Simulation summary

With HISS, we obtain for a sheet of Hf2S3Se (P21/m) (2 layers) an electron affinity χ of 4.9 eV.

Calculations on a (110)-oriented Sc5SiS4 surface (#87) (11.6 Å thin film) with MS-B86bl yield a work function φ of 2.4 eV.

With vdW-DF-C09, we obtain for a (100)-oriented Pt2MnZr surface (#119) (7.8 Å thin film) an electronic density of states near the Fermi level (within about 0.2 eV) of 0.899 states/eV per atom, a spin polarisation near the Fermi level of -20.85 % and a max. atomic spin moment m_s of 3.959 Bohr magnetons.

With r2SCAN+D3(BJ), we obtain for Va_Se^{×} in Mo2S2SeTe (#187) (36 atoms per supercell) a theoretical E_gap (HOMO-LUMO) of 0.000 eV.

Calculations on Si substituting for Ge (site 3 of 5) in SnGe11 (P31m) (1 in 66) with HISS yield a theoretical largest gap near E_F of 0.726 eV and a theoretical E_gap (HOMO-LUMO) of 0.726 eV.

Calculations on the (001) surface of BaTiO3 (P21/m) (12.6 Å film) with PET-OMat-S (machine-learned potential) yield a surface energy of 0.3 J/m^2.

With mBEEF, we obtain for N substituting for S (site 2 of 3) in SnPtS3Te (P3m1) (1 in 12) (remark: doubtful: it includes the strain energy of another functional's geometry) a substitutional energy of 3.6 eV.

With DFT-LDA, we obtain for Mo_Mn (site 1 of 2) in Mn5MgO8 (#119) (1 in every 10 substituted) (remark: not the ground state) a total spin magnetic moment of the cell of 39 Bohr magnetons and a max. atomic spin moment m_s of 4.490 Bohr magnetons.

Calculations on a nanosheet of Mo4WS10 (#8) (1-layer) with rVV10 yield a formation energy of -0.9 eV atom⁻¹.

With HSE, we obtain for a (001)-oriented pyrite-type lead dioxide surface (5.4 Å thin film) (remark: doubtful: it includes the strain energy of another functional's geometry) a surface energy of 1.0 J/m^2.

Calculations on Va_O^{×} (site 2 of 4) in Ti2NbSr3O9 (#65) (30 atoms per supercell) with r²SCAN yield a mean radial displacement of the defect's first coordination shell (positive outward) of 0.009 Å and a maximum host-atom displacement of 0.181 Å.

Calculations on Se_O in ZnCu6O8 (#139) (1 in every 16 substituted) with WC (remark: doubtful: it includes the strain energy of another functional's geometry) yield a substitutional energy of 2.8 eV.

Calculations on the (10-10) surface of Cs2InBiI6 (R-3) (5.1 Å film) with r2SCAN+D3(BJ) yield a theoretical minimum vertical band gap of 1.206 eV.

With DFT-LDA, we obtain for Cd substituting for Sb in a sheet of Cu2Sb2S5 (1 in 8) (remark: doubtful: the cells may differ in a second way, such as a distortion that only some of them made, so their differences needn't come from the stated change) an electronic density of states near the Fermi level (within about 0.4 eV) of 0.546 states/eV per atom.

With BEEF-vdW, we obtain for Cd_Zr in ZrCo2Si2 (#139) (1 in every 5 substituted) a substitutional energy of 3.6 eV.

With r²SCAN, we obtain for Ge_Al (4-fold site) in brownmillerite-type dicalcium aluminate (1 in every 8 substituted) a total spin magnetic moment of the cell of 1 Bohr magnetons and a max. atomic spin moment m_s of 0.174 Bohr magnetons.

Calculations on BaAuIn2Ge (I4mm) with r²SCAN yield a formation energy of -0.6 eV atom⁻¹.

As measured, bulk Ca3N2 (α, anti-bixbyite, Ia-3) has a band gap of 1.55 eV. With HSEsol, we obtain for a (11-20)-oriented calcium nitride surface (#164) (9.6 Å thin film) a theoretical minimum vertical band gap of 1.336 eV.

Calculations on Ni6Sc4SiGe (#164) with TM (remark: doubtful: it includes the strain energy of another functional's geometry) yield an alloy formation enthalpy from the P63/mmc parent compounds Sc2Ni3Si and Sc2Ni3Ge of -1.068 meV atom⁻¹.

With GGA-PBEsol, we obtain for Mo5Ag2 (I4/mmm) a formation energy of 0.3 eV atom⁻¹.

Calculations on In_Pb (site 1 of 2) in red lead (#55) (1 in every 12 substituted) with r²SCAN (remark: doubtful) yield an a of 6.803 Å and a b-axis length of 9.932 Å.

Calculations on Ni_Ga (6-fold site) in β-gallium oxide (25% Ni-doped) with r²SCAN yield an a of 11.91 Å, a b-axis length of 3.054 Å, a unit cell dimension c of 5.830 Å, a ⟨d_NN⟩ (dopant site, 6-fold coordination) of 1.964 Å and a volume change per atom of -2.062 %.

With v2-sregTM, we obtain for a (001)-oriented Mn4Cr3 surface (#139) (9.7 Å thin film) an electronic density of states near the Fermi level (within about 0.2 eV) of 1.118 states/eV per atom.

Calculations on Bi substituting for Se (site 2 of 4) in TiMo3Se4Te4 (P3m1) (1 in 12) with r2SCAN+rVV10 yield an a of 3.494 Å, a unit cell dimension c of 26.80 Å, a ⟨d_NN⟩ (dopant site, 3-fold coordination) of 2.890 Å and a volume change per atom of 0.826 %.

Calculations on Va_Mo^{×} in CrMo3Hf2 (#166) (24-atom supercell, referenced to the pure elements) with GGA-PBEsol yield a ΔE_f of 3.5 eV.

Calculations on Va_Al^{×} (site 1 of 5) in Al9NiMo2 (#1) (36 atoms per supercell) with MS-B86bl yield an electronic density of states near the Fermi level (within about 0.4 eV) of 0.481 states/eV per atom.

Calculations on AgCa (#221) with HSE yield an electronic density of states near the Fermi level (within about 0.4 eV) of 0.578 states/eV per atom.

With GGA-PBEsol, we obtain for a (10-11)-oriented Fe6MgGe4 surface (#166) (4.2 Å thin film) a work function φ of 4.7 eV.

With rev-vdW-DF2, we obtain for a sheet of ZrS2IBr (P-1) (1 layer) a formation energy of -1.3 eV atom⁻¹.

Measurements on CuSO4 (Pnma) find an ordered moment of 1 μB (powder, for Cu, neutron diffraction). With HSEsol, we obtain for copper sulfate (#112) a max. atomic spin moment m_s of 0.808 Bohr magnetons.

Calculations on AlW2Ge3 (#38) with RPA@r2SCAN yield a formation energy of 0.0 eV atom⁻¹.

Calculations on Cd2Mg2TeSe3 (#5) with MACE-MPA-0 (machine-learned potential) yield a Hill shear modulus of 14.64 GPa, a VRH-averaged elastic modulus E of 39.10 GPa, a highest phonon frequency at q = 0 for the cell used in the calculation of 252.8 cm-1, an alloy formation enthalpy from the I-42d parent compounds MgCdSe2 and MgCdTe2 of 9.734 meV atom⁻¹, a Hill-averaged Poisson ratio of 0.336 and a polycrystalline P-wave velocity of 3.674 km s⁻¹.